Formula & Space group & Case & Method & Remark & Calculated energy band gap [eV] & expt. \\
\hline
Au$_{2}$F$_{8}$Sn & P-1 & - & HSE06 hybrid DFT & - & 3.1 & - \\
AlCuOSe & P4/nmm & - & HSE06 hybrid DFT & - & 0.0 & - \\
Rb7O3F & Cmcm & - & r2SCAN meta-GGA & - & 1.5 & - \\
B$_{2}$H$_{3}$O$_{14}$SbZn$_{8}$ & P1 & no spin & r2SCANh & - & 4.0 & - \\
HgLi$_{2}$O$_{4}$Si & I-42m & - & HSE06 hybrid DFT & - & 2.7 & - \\
Br$_{2}$GdI & C2/m & - & HSE06 hybrid DFT & - & 4.1 & - \\
HfSe$_{3}$Tl$_{2}$ & P2$_{1}$/m & - & G0W0 with spin-orbit coupling & - & 1.2 & - \\
B$_{2}$Fe$_{2}$Ta & Cmmm & - & r2SCAN+rVV10 & - & 0.0 & - \\
CaSO$_{4}$ (calcium sulfate) & Cmcm & - & HSE06 hybrid DFT & - & 7.5 & - \\
GaLa$_{28}$Pd$_{11}$ & Cm & - & r2SCAN meta-GGA & - & 0.0 & - \\
CdSiN2 & Pmc21 & - & DD-r2SCANH with spin-orbit coupling & - & 2.9 & - \\
layered perovskite strontium orthotitanate & - & - & HSE06 hybrid DFT & - & 3.6 & band gap = 3.5 eV (powder, UV-Vis against BaSO4) \\
Hg$_{2}$Sb$_{3}$ & P-31m & - & r2SCAN+rVV10 & - & 0.0 & - \\
Ag$_{2}$AlBSe$_{4}$ & I-4 & - & HSE06 hybrid DFT & - & 2.4 & - \\
O$_{9}$Ra$_{3}$Y$_{4}$ & R-3 & - & HSE06 hybrid DFT & - & 4.6 & - \\
AuInSr & Pnma & - & r2SCAN meta-GGA & - & 0.0 & - \\
TlBiS2 & R-3m & - & r2SCAN+rVV10 & - & 0.6 & band gap = 0.4 eV \\
SmSbO$_{4}$ (samarium orthoantimonate) & P2$_{1}$/c & - & HSE06 hybrid DFT & 4f levels left out & 4.2 & - \\
HfO$_{5}$Te & Cc & - & HSE06 hybrid DFT & - & 3.1 & - \\
BaSiO3 & P21/c & - & HSE06 hybrid DFT & - & 6.6 & - \\
Na$_{3}$O$_{7}$Si$_{2}$Y & P6$_{3}$ & - & HSE06 hybrid DFT & - & 5.8 & - \\
Ba$_{8}$O$_{16}$PbSn$_{7}$ & P1 & - & r2SCANh & - & 2.4 & - \\
Pd$_{7}$Ti$_{3}$ & C2/m & - & r2SCAN meta-GGA & - & 0.0 & - \\
CaAl2O4 & P21/m & - & DD-r2SCANH & - & 8.7 & - \\
marcasite-type ruthenium diphosphide & Pnnm & - & an optimally tuned hybrid with spin-orbit coupling & - & 0.8 & optical gap = 0.8 eV (single crystal, 298 K, contains 0.85 wt% Sn from flux, optical absorption edge) \\
Ag$_{16}$Ca$_{7}$Se$_{16}$Sn & P-3m1 & - & r2SCANh & - & 1.4 & - \\
SmPd3S4 & Pm-3n & - & r2SCAN meta-GGA & 4f levels left out & 0.0 & - \\
MoS$_{5}$SeTa$_{2}$ & Cm & - & r2SCAN+rVV10 & - & 0.0 & - \\
AgAlSiSe4 & I-4 & - & HSE06 hybrid DFT & - & 3.1 & - \\
GeK$_{2}$O$_{4}$Zn & Pca2$_{1}$ & - & DD-r2SCANH with spin-orbit coupling & - & 6.7 & - \\
Ga(IO$_{3}$)$_{3}$ (gallium iodate) & P6$_{3}$ & - & HSE06 hybrid DFT & - & 4.9 & optical gap = 3.94 eV (at an unstated temperature, by optical measurement) \\
Li$_{2}$MnNaO$_{4}$ & Pmn2$_{1}$ & - & r2SCAN+U & - & 2.2 & - \\